Simulation summary

## Sr2CaO3 [P-3m1], -0.5% biaxial strain in the (0001) plane
GGA-PBEsol results
calculated bandgap: 3.2 eV

## Mg3Cd3S4Se2 [P4mm, #99]
optB88-vdW results
calculated bandgap: 0.5 eV

## InAl3P4 [P3m1]
B1WC results
calculated bandgap: 2.2 eV

## Hg3Se2Te [P3m1, #156]
HSE results
calculated bandgap: 0.0 eV

## MgScCu2 [P63/mmc, #194]
GGA-PBEsol results
calculated bandgap: 0.0 eV

## W3Mo2Ru [P4/mmm, #123]
HSE results
calculated bandgap: 0.0 eV

## ZrAu2In [Pmmm, #47], constrained to the ZrIr2In lattice
HISS results
calculated bandgap: 0.0 eV

## In4Se5S [Cm, #8], uniaxial strain ∥ [010]: -2.4%
r2SCANh results
calculated bandgap: 1.4 eV

## Ti3VCN [Imm2]
HSE results
calculated bandgap: 0.0 eV

## KYSSe [R3m, #160]
HSE results
calculated bandgap: 3.0 eV

## InAl2P3 [Imm2, #44], at a pressure of 3 GPa
HSE results
calculated bandgap: 2.2 eV

## Mg3Ni4Pd2Sb3 [Imm2, #44]
HSE results
calculated bandgap: 0.0 eV

## HfFeNiSi2 [I-4m2, #119], uniaxial strain ∥ [001]: -1.6%
HSE results
calculated bandgap: 0.0 eV

## zinc-blende beryllia, +3% (001) biaxial strain
HSE results
calculated bandgap: 8.2 eV
experiment: unstrained BeO (wurtzite, P63mc): band gap 10.6 eV

## Ga3Al2BN6 [P3m1, #156]
HISS results
calculated bandgap: 4.9 eV

## La2PdSi3 [Pmm2], +1% biaxial strain in the (001) plane
GGA-PBEsol results
calculated bandgap: 0.0 eV

## BaCu2TiS3Se [P1, #1]
AK13 results
calculated bandgap: 1.0 eV

## Cs2AuAs [Cmcm, #63], at a pressure of 2 GPa
HSE results
calculated bandgap: 1.3 eV

## Ga4SnBi2Se [I-42m, #121]
mTASK results
calculated bandgap: 0.0 eV

## LaWO4 [Cmmm, #65], constrained to the ScWO4 lattice
HSE results
calculated bandgap: 0.0 eV

## CsRb2NbSe3Te [Cm], +2% uniaxial strain along [010]
HISS results
calculated bandgap: 2.9 eV

## GeSb2S2Te2 [R3m, #160]
HSE results
calculated bandgap: 0.1 eV

## GaAl3As3Sb [P3m1], +2.4% biaxial strain in the (0001) plane, other dimensions held
GGA-PBEsol results
calculated bandgap: 0.0 eV

## Mo2RuCu [Fm-3m, #225]
BEEF-vdW results
calculated bandgap: 0.0 eV